First-principles data

AlTi4N3 (P63/mmc); revPBE (remark: the same as without the splitting, since it is a metal in revPBE); frequency of the highest optical mode at Γ with LO–TO splitting: 584 cm-1
hcp Os; r2SCAN0; aggregate shear modulus: 324 GPa; aggregate Young's modulus: 794 GPa; effective isotropic Poisson ratio: 0.224; second-order elastic constant C11: 891 GPa; second-order elastic constant C12: 252 GPa; second-order elastic constant C13: 261 GPa; vs measured: shear modulus = 275.2 GPa (single crystal, Hill average of measured single-crystal constants), Young's modulus = 620 GPa (hexagonal, 298 K), Poisson's ratio = 0.25 (hcp, 298 K, annealed), C11 = 749.5 GPa (single crystal, 300 K), C12 = 229.9 GPa (single crystal, 300 K), C13 = 217.8 GPa (single crystal, 300 K)
V2AlC MAX phase (P63/mmc); BLYP; bulk elastic modulus: 154 GPa; vs measured: bulk modulus = 152 GPa (sound velocities)
CaCuP2O7 (P21/c); r2SCAN0; calculated band gap: 5.8 eV
Al₂Li₃ (R3̄m, #166); LAK; formation energy from the elements: -0.2 eV/atom
MnP-type NiSi; RPBE; formation energy from the elements: -0.5 eV/atom; vs measured: formation enthalpy = -86.3 kJ/mol
åkermanite (Ca₂MgO₇Si₂); HSE06+D3 (remark: of the electrons alone, at long wavelengths); n: 1.63; linear birefringence: 0.00863; vs measured: refractive index = 1.65 (akermanite, at 589 nm, single value), size of the birefringence = 0.008 (åkermanite)
AlC₂Ti₃ (P6₃/mmc, #194); LAK (remark: without LO-TO splitting); highest-frequency Γ mode without LO–TO splitting: 672 cm-1; vs measured: highest zone-centre phonon = 658 cm⁻¹ (Raman scattering)
U3Si (I4/mcm); BEEF-vdW, with its ensemble's spread; formation energy from the elements: -0.3 eV/atom; vs measured: formation enthalpy = -100 kJ/mol (fluorine bomb calorimetry)
hcp Mg; DFT-PBE; mean atomic volume: 23 Å3/atom; vs measured: volume = 23.24 Å³/atom (diffraction)
FHg (I4/mmm, #139); vdW-DF2; formation energy from the elements: -1.2 eV/atom; vs measured: formation enthalpy = -485 kJ/mol for Hg2F2 (298 K)
Ni2MnIn (Fm-3m); r2SCAN+D4; spin contribution to the Ni magnetic moment: 0.52 μ_B; spin contribution to the Mn magnetic moment: 3.83 μ_B; vs measured: ordered moment = 0.34 μB (for Ni, 15 K, XMCD), ordered moment = 3.7 μB (for Mn, 15 K, XMCD)
argutite (GeO₂); AM05; a-axis lattice constant: 4.431 angstrom; c-axis lattice parameter: 2.876 angstrom; vs measured: a = 4.396, c = 2.863 Å (tetragonal)
defect chalcopyrite Ga₂S₄Zn; r2SCAN+D4; mean atomic volume: 21 Å3/atom
antifluorite Li₂O; SCAN; aggregate shear modulus: 76.9 GPa; aggregate Young's modulus: 179 GPa; effective isotropic Poisson ratio: 0.163; second-order elastic constant C11: 225 GPa; second-order elastic constant C12: 20.0 GPa; second-order elastic constant C13: 20.0 GPa; vs measured: Young's modulus = 140 GPa (ceramic), C11 = 202 GPa (300 K, inelastic neutron scattering), C12 = 21.5 GPa (300 K, inelastic neutron scattering)
Cl₄OW (I4, #79); r2SCAN0; mean atomic volume: 26 Å3/atom; vs measured: volume = 23.94 Å³/atom (diffraction)
bromargyrite (AgBr); DFT-PBEsol; frequency of the highest optical mode at Γ with LO–TO splitting: 125 cm-1; ν_LO(Γ): 125 cm-1; vs measured: zone-centre LO phonon = 138 cm⁻¹ (NaCl type)
η-Ni₃Ti (P6₃/mmc, #194); r2SCAN+rVV10; formation energy from the elements: -0.5 eV/atom; vs measured: formation enthalpy = -0.454 eV/atom (solution calorimetry in liquid Al)
Cu3Au-type Pd₃Sn; OFR2; formation energy from the elements: -0.5 eV/atom
monoclinic GeP, r2SCAN+rVV10 optimized structure; DFT-HSE06; calculated band gap: 1.1 eV; vs measured: band gap = 0.9 eV
tetragonal gamma-AlLiO₂; optB88-vdW; mean atomic volume: 11 Å3/atom; vs measured: volume = 10.52 Å³/atom (diffraction)
O₇Ti₄ (P1̄, #2); revPBE; spin contribution to the Ti magnetic moment: 0.35 μ_B
InKSe₂ (C2/c, #15); DFT-PBE; formation energy from the elements: -0.9 eV/atom
spinel Fe₂MnO₄, geometry optimized at the r²SCAN+U level; r2SCANh; calculated minimum vertical gap between the valence and conduction bands: 1.19 eV